HfTiS4 (space group P-4m2) was studied in MACE-MPA-0 (machine-learned potential) (remark: without LO-TO splitting), where its maximum zone-center phonon frequency (no LO-TO splitting) equals 329 cm-1. hcp cobalt (space group P6_3/mmc) was studied in EAM (force field) (remark: without LO-TO splitting), where its maximum zone-center phonon frequency (no LO-TO splitting) equals 321 cm-1. MgCdTe2 (space group R3m) was studied in DFT (PBEsol) (remark: without LO-TO splitting), where its maximum zone-center phonon frequency (no LO-TO splitting) equals 248 cm-1. Within r2SCAN meta-GGA, CuAu-I ordered InGaAs2 (remark: without LO-TO splitting) is found to have a maximum zone-center phonon frequency (no LO-TO splitting) of 248 cm-1. KO3Br (space group R3m) (+2.4% uniaxial strain along [1-100]) was studied in DFT (PBE) (remark: without LO-TO splitting), where its maximum zone-center phonon frequency (no LO-TO splitting) equals 758 cm-1. hcp titanium (strained +3.6% in shear between [0001] and [1-100]) was studied in DFT (PBEsol) (remark: doubtful: differences from other cells or methods may come from unequal k-meshes, smearings or other settings; without LO-TO splitting), where its maximum zone-center phonon frequency (no LO-TO splitting) equals 195 cm-1. Within MACE-MPA-0 (machine-learned potential), RhCo (space group P-6m2) (remark: without LO-TO splitting) is found to have a maximum zone-center phonon frequency (no LO-TO splitting) of 259 cm-1. beta-yttrium disilicate (space group C2/m) (+1.5% [010] uniaxial strain, lateral dimensions fixed) was studied in DFT (PBE) (remark: without LO-TO splitting), where its maximum zone-center phonon frequency (no LO-TO splitting) equals 1041 cm-1. wurtzite cadmium selenide (+2% [0001] uniaxial strain) was studied in rev-vdW-DF2 (remark: without LO-TO splitting), where its maximum zone-center phonon frequency (no LO-TO splitting) equals 172 cm-1. AuGaSi (space group F-43m) was studied in PET-OMat-S (machine-learned potential) (remark: without LO-TO splitting), where its maximum zone-center phonon frequency (no LO-TO splitting) equals 181 cm-1. LiHg5O3F5 (space group R3m) was studied in SevenNet-0 (machine-learned potential) (remark: without LO-TO splitting), where its maximum zone-center phonon frequency (no LO-TO splitting) equals 458 cm-1. In the lab, unstrained Ba2MgWO6 (ordered perovskite, Fm-3m) shows a highest zone-centre phonon of 817 cm⁻¹ (nu1 mode of WO6 octahedron, Raman). Within MACE-MPA-0 (machine-learned potential), double perovskite Ba2MgWO6 (space group Fm-3m) (-4.5% uniaxial strain along [001], other dimensions held) (remark: without LO-TO splitting) is found to have a maximum zone-center phonon frequency (no LO-TO splitting) of 824 cm-1. TiAl2 (space group Cmmm) (-3.6% biaxial strain in the (001) plane) was studied in PET-OMAD-S (machine-learned potential) (remark: without LO-TO splitting), where its maximum zone-center phonon frequency (no LO-TO splitting) equals 380 cm-1. CdZnO2 (space group P3m1) was studied in PBE+D3 (remark: without LO-TO splitting), where its maximum zone-center phonon frequency (no LO-TO splitting) equals 519 cm-1. Experimentally, CdS (F-43m) has a highest zone-centre phonon of 246 cm⁻¹ (film, 4.1 nm, 100 K, in situ resonant Raman). wurtzite cadmium sulfide (-1.6% equibiaxial strain in (0001)) was studied in DFT (PBE) (remark: without LO-TO splitting), where its maximum zone-center phonon frequency (no LO-TO splitting) equals 288 cm-1. Within PBE+D3(BJ), 1T-tin diselenide (external pressure of 8 GPa) (remark: without LO-TO splitting) is found to have a maximum zone-center phonon frequency (no LO-TO splitting) of 248 cm-1.